Computed values

r2SCAN run on Hg4S2SeTe (Pm, monoclinic) finished: average distance from S to its 4 nearest neighbors = 2.607 Å, average distance from Se to its 4 nearest neighbors = 2.681 Å
r2SCAN run on Pd2ScSi2 (I4/mmm, tetragonal) (remark: without LO-TO splitting) finished: highest-frequency Γ mode without LO–TO splitting = 509 cm-1
HSE06 run on Al2GaN3 (Immm, orthorhombic), biaxially strained by +1.5% in the (010) plane finished: computed lowest direct bandgap = 3.959 eV; vs experiment: Al2GaN3 (alloy, P63mc): band gap 4.87 eV (film, optical transmittance and reflectance)
PET-OMAD-S (machine-learned potential) run on Bi3Ga3In2P2 (R3m, rhombohedral) finished: incompressibility = 46 GPa
HSE06 run on CuTi5 (Cmmm, orthorhombic), using the V5Cu cell parameters finished: minimum optical phonon frequency ω_min at the Γ point (imaginary modes negative) = -57.61 cm-1
PET-OMat-S (machine-learned potential) run on Al4NiSi (P4/mmm, tetragonal) finished: C44 = 43.88 GPa, Poisson's ratio (Hill) = 0.313, longitudinal sound speed in the polycrystalline material = 6.651 km s⁻¹, transverse wave speed c_T in a polycrystalline solid = 3.471 km s⁻¹, θ_D from the mean sound velocity = 453.9 K
LDA run on Al5GaP5Sb (P3m1, trigonal) finished: volume = 21.2 Å³ per atom
HSE06 run on HfN3NbZr (P3m1, trigonal), biaxially strained by -2.25% in the (0001) plane finished: computed electronic band gap = 0.00 eV